First-principles data

ZrTe (Fm-3m) by PET-OMAD-S (machine-learned potential) => VRH shear modulus G 20.40 GPa, Hill Young's modulus EH 57.19 GPa, energy relative to the P-6m2 phase 445.0 meV/atom, ν_VRH 0.401
rhombohedral Cd2Mg5S4Se3 (No. 160) by PET-MAD-S 1.6+D3(BJ) (machine-learned potential) => VRH shear modulus G 17.19 GPa, Hill Young's modulus EH 46.70 GPa, second-order elastic constant C11 79.24 GPa, second-order elastic constant C12 46.11 GPa, second-order elastic constant C13 39.25 GPa, second-order elastic constant C33 86.63 GPa
beta-cristobalite-type germanium dioxide (No. 122) by DFT (r2SCAN) => VRH shear modulus G 18.94 GPa, Hill Young's modulus EH 46.40 GPa, second-order elastic constant C11 62.76 GPa, second-order elastic constant C12 -7.28 GPa, second-order elastic constant C13 23.99 GPa; vs experiment: GeO2 (amorphous): shear modulus = 18 GPa; GeO2 (amorphous, glass): Young's modulus = 43.3 GPa
Cd5S4Te (I-4) by Stillinger-Weber (force field) => VRH shear modulus G 35.43 GPa, Hill Young's modulus EH 88.01 GPa, second-order elastic constant C11 99.92 GPa, second-order elastic constant C12 33.28 GPa, second-order elastic constant C13 37.29 GPa, second-order elastic constant C33 96.33 GPa
cubic La3NiO (No. 221) by MACE-MPA-0 (machine-learned potential) => VRH shear modulus G 27.16 GPa, Hill Young's modulus EH 72.11 GPa, second-order elastic constant C11 112.8 GPa, second-order elastic constant C12 47.92 GPa, second-order elastic constant C44 24.12 GPa, ν_VRH 0.327
trigonal Co5Al3 (No. 156) by PET-OMat-S (machine-learned potential) => VRH shear modulus G 64.79 GPa, Hill Young's modulus EH 168.8 GPa, second-order elastic constant C11 224.2 GPa, second-order elastic constant C12 110.8 GPa, second-order elastic constant C13 80.36 GPa, second-order elastic constant C33 297.2 GPa
orthorhombic LuGe (lutetium monogermanide) (No. 63) by PET-MAD-S 1.6 (machine-learned potential) => VRH shear modulus G 55.08 GPa, Hill Young's modulus EH 137.2 GPa, ν_VRH 0.245, vL (polycrystal) 4.064 km s⁻¹, transverse sound velocity vt of the polycrystalline aggregate 2.361 km s⁻¹, Debye temperature from elastic constants 283.6 K
orthorhombic Ti3NbMn4 (No. 47) by PET-OMat-S (machine-learned potential) => VRH shear modulus G 63.77 GPa, Hill Young's modulus EH 170.2 GPa, ν_VRH 0.335, vL (polycrystal) 6.070 km s⁻¹, transverse sound velocity vt of the polycrystalline aggregate 3.025 km s⁻¹, Debye temperature from elastic constants 423.4 K
monoclinic TiCo5 (No. 8) by EAM (force field) => VRH shear modulus G 49.70 GPa, Hill Young's modulus EH 135.5 GPa, ν_VRH 0.363, vL (polycrystal) 5.443 km s⁻¹, transverse sound velocity vt of the polycrystalline aggregate 2.521 km s⁻¹, Debye temperature from elastic constants 368.0 K
rhombohedral ordered Al0.2Ga0.8P0.2As0.8 (No. 160) by PET-MAD-S 1.6 (machine-learned potential) => VRH shear modulus G 41.79 GPa, Hill Young's modulus EH 103.8 GPa, second-order elastic constant C11 130.6 GPa, second-order elastic constant C12 39.17 GPa, second-order elastic constant C13 31.02 GPa, second-order elastic constant C33 139.9 GPa
Co2PtAl4 (R-3m) by MACE-MPA-0 (machine-learned potential) => VRH shear modulus G 86.62 GPa, Hill Young's modulus EH 221.4 GPa, second-order elastic constant C11 284.5 GPa, second-order elastic constant C12 107.6 GPa, second-order elastic constant C13 103.5 GPa, second-order elastic constant C33 298.2 GPa
tetragonal CaCrMnP2 (No. 119) by PET-OMat-S (machine-learned potential) => VRH shear modulus G 53.34 GPa, Hill Young's modulus EH 121.1 GPa, second-order elastic constant C11 163.2 GPa, second-order elastic constant C12 54.37 GPa, second-order elastic constant C13 31.72 GPa, second-order elastic constant C33 45.11 GPa
W8Pt (I4/mmm) by EAM (force field) => VRH shear modulus G 137.1 GPa, Hill Young's modulus EH 354.3 GPa, second-order elastic constant C11 450.5 GPa, second-order elastic constant C12 204.3 GPa, second-order elastic constant C13 196.2 GPa, second-order elastic constant C33 463.2 GPa
tetragonal MnFe3Al4 (No. 123) by DFT (PBEsol) => VRH shear modulus G 105.9 GPa, Hill Young's modulus EH 265.1 GPa, second-order elastic constant C11 273.7 GPa, second-order elastic constant C12 125.5 GPa, second-order elastic constant C13 138.0 GPa, second-order elastic constant C33 252.3 GPa
monoclinic NaAlCr2O8 (No. 12) by SevenNet-l3i5 (machine-learned potential) => VRH shear modulus G 24.52 GPa, Hill Young's modulus EH 60.30 GPa, ν_VRH 0.230, vL (polycrystal) 4.942 km s⁻¹, transverse sound velocity vt of the polycrystalline aggregate 2.928 km s⁻¹, Debye temperature from elastic constants 404.1 K
monoclinic PtS2O8 (No. 12) by rev-vdW-DF2 => VRH shear modulus G 10.13 GPa, Hill Young's modulus EH 26.16 GPa, ν_VRH 0.291
cubic FeMgIn3 (No. 221) by PET-OMat-S (machine-learned potential) (remark: not the ground state) => VRH shear modulus G 12.96 GPa, Hill Young's modulus EH 35.41 GPa, second-order elastic constant C11 127.3 GPa, second-order elastic constant C12 2.60 GPa, second-order elastic constant C44 0.43 GPa, ν_VRH 0.366
orthorhombic Ru7Ge4 (No. 44) by MACE-MPA-0 (machine-learned potential) => VRH shear modulus G 70.58 GPa, Hill Young's modulus EH 189.1 GPa, ν_VRH 0.340, vL (polycrystal) 5.295 km s⁻¹, transverse sound velocity vt of the polycrystalline aggregate 2.607 km s⁻¹, Debye temperature from elastic constants 357.3 K
trigonal In8N3As4Bi (No. 156) by PET-OMAD-S (machine-learned potential) => VRH shear modulus G 14.51 GPa, Hill Young's modulus EH 40.34 GPa, second-order elastic constant C11 77.54 GPa, second-order elastic constant C12 45.27 GPa, second-order elastic constant C13 50.69 GPa, second-order elastic constant C33 112.6 GPa
trigonal Hf10In6N (No. 162) by PET-OMat-S (machine-learned potential) => VRH shear modulus G 37.71 GPa, Hill Young's modulus EH 100.6 GPa, second-order elastic constant C11 162.5 GPa, second-order elastic constant C12 82.71 GPa, second-order elastic constant C13 74.07 GPa, second-order elastic constant C33 128.9 GPa
orthorhombic Co6PdNi5 (No. 71) by MACE-MPA-0 (machine-learned potential) => VRH shear modulus G 107.7 GPa, Hill Young's modulus EH 276.5 GPa, ν_VRH 0.283, vL (polycrystal) 6.238 km s⁻¹, transverse sound velocity vt of the polycrystalline aggregate 3.430 km s⁻¹, Debye temperature from elastic constants 506.0 K
tetragonal Ba2Fe2O5 (dibarium ferrite) (No. 123) by PET-OMat-S (machine-learned potential) (remark: not the ground state) => VRH shear modulus G 52.21 GPa, Hill Young's modulus EH 135.4 GPa, second-order elastic constant C11 166.5 GPa, second-order elastic constant C12 127.5 GPa, second-order elastic constant C13 61.77 GPa, second-order elastic constant C33 173.6 GPa
Sc2FeAl4Ga2 (I4/mmm), on the lattice of Sc2FeAl4Si2 by SevenNet-l3i5 (machine-learned potential) => VRH shear modulus G 28.06 GPa, Hill Young's modulus EH 77.83 GPa, second-order elastic constant C11 159.1 GPa, second-order elastic constant C12 89.55 GPa, second-order elastic constant C13 84.89 GPa, second-order elastic constant C33 199.5 GPa
BaCdBiF (P4/nmm) by vdW-DF-C09 => VRH shear modulus G 16.50 GPa, Hill Young's modulus EH 43.94 GPa, second-order elastic constant C11 90.94 GPa, second-order elastic constant C12 25.64 GPa, second-order elastic constant C13 34.10 GPa
monoclinic Ag2HgSiSeTe3 (No. 8) by DFT (PBEsol) => VRH shear modulus G 12.95 GPa, Hill Young's modulus EH 35.23 GPa, ν_VRH 0.360, vL (polycrystal) 3.022 km s⁻¹, transverse sound velocity vt of the polycrystalline aggregate 1.415 km s⁻¹, Debye temperature from elastic constants 154.2 K
orthorhombic Mo3Au5 (No. 65) by PET-OMat-S (machine-learned potential) => VRH shear modulus G 40.35 GPa, Hill Young's modulus EH 111.8 GPa, ν_VRH 0.386, vL (polycrystal) 3.749 km s⁻¹, transverse sound velocity vt of the polycrystalline aggregate 1.618 km s⁻¹, Debye temperature from elastic constants 211.1 K
trigonal BaMnZnF6 (No. 149) by MACE-MPA-0 (machine-learned potential) => VRH shear modulus G 19.48 GPa, Hill Young's modulus EH 52.26 GPa, second-order elastic constant C11 89.91 GPa, second-order elastic constant C12 49.89 GPa, second-order elastic constant C13 39.22 GPa, second-order elastic constant C33 67.53 GPa
orthorhombic TaPtSi (No. 62) by PET-OMat-S (machine-learned potential) => VRH shear modulus G 84.54 GPa, Hill Young's modulus EH 224.7 GPa, ν_VRH 0.329, vL (polycrystal) 4.764 km s⁻¹, transverse sound velocity vt of the polycrystalline aggregate 2.405 km s⁻¹, Debye temperature from elastic constants 323.4 K; vs experiment: Debye temperature = 318 K (polycrystal, calorimetric, low-temperature specific heat)
cubic WHfO4 (No. 198) by PET-OMat-S (machine-learned potential) => VRH shear modulus G 25.36 GPa, Hill Young's modulus EH 27.55 GPa, second-order elastic constant C11 30.80 GPa, second-order elastic constant C12 -8.20 GPa, second-order elastic constant C44 30.24 GPa, ν_VRH -0.457
orthorhombic IrGe (No. 62) by PET-OMAD-S (machine-learned potential) => VRH shear modulus G 63.36 GPa, Hill Young's modulus EH 170.4 GPa, ν_VRH 0.345, vL (polycrystal) 4.325 km s⁻¹, transverse sound velocity vt of the polycrystalline aggregate 2.105 km s⁻¹, Debye temperature from elastic constants 283.1 K; vs experiment: Debye temperature = 158 K (orthorhombic MnP-type, ceramic, calorimetric, low-temperature specific heat fit below 6 K)
orthorhombic Fe7Pt (No. 65) by EAM (force field) => VRH shear modulus G 82.00 GPa, Hill Young's modulus EH 214.7 GPa, ν_VRH 0.309, vL (polycrystal) 5.372 km s⁻¹, transverse sound velocity vt of the polycrystalline aggregate 2.823 km s⁻¹, Debye temperature from elastic constants 412.6 K
CdSiO3 (R-3) by DFT (PBEsol) => VRH shear modulus G 70.15 GPa, Hill Young's modulus EH 187.1 GPa, second-order elastic constant C11 364.9 GPa, second-order elastic constant C12 148.6 GPa, second-order elastic constant C13 102.7 GPa